Calculated properties

Crystal  Space group  System  Functional  Result  lab value
Ge(111) surface  -  H-passivated thin film, t = 6.7 Å  GGA-PBEsol  ionization energy 4.6 eV  -
willemite-II Si3N4  I-43d  -  DFT-LDA  calculated max. energy gap near E_F 3.798 eV; calculated HOMO-LUMO gap 3.798 eV  Si3N4 (Fd-3m): band gap 4.85 eV (powder, soft X-ray emission and absorption)
TiV3O8  Immm  -  HSE  maximum site-projected spin moment 0.838 Bohr magnetons  -
ordered Mg0.75Zn0.25Se0.25S0.75  Pm-3m  -  HSEsol  calculated E_g 1.0 eV  -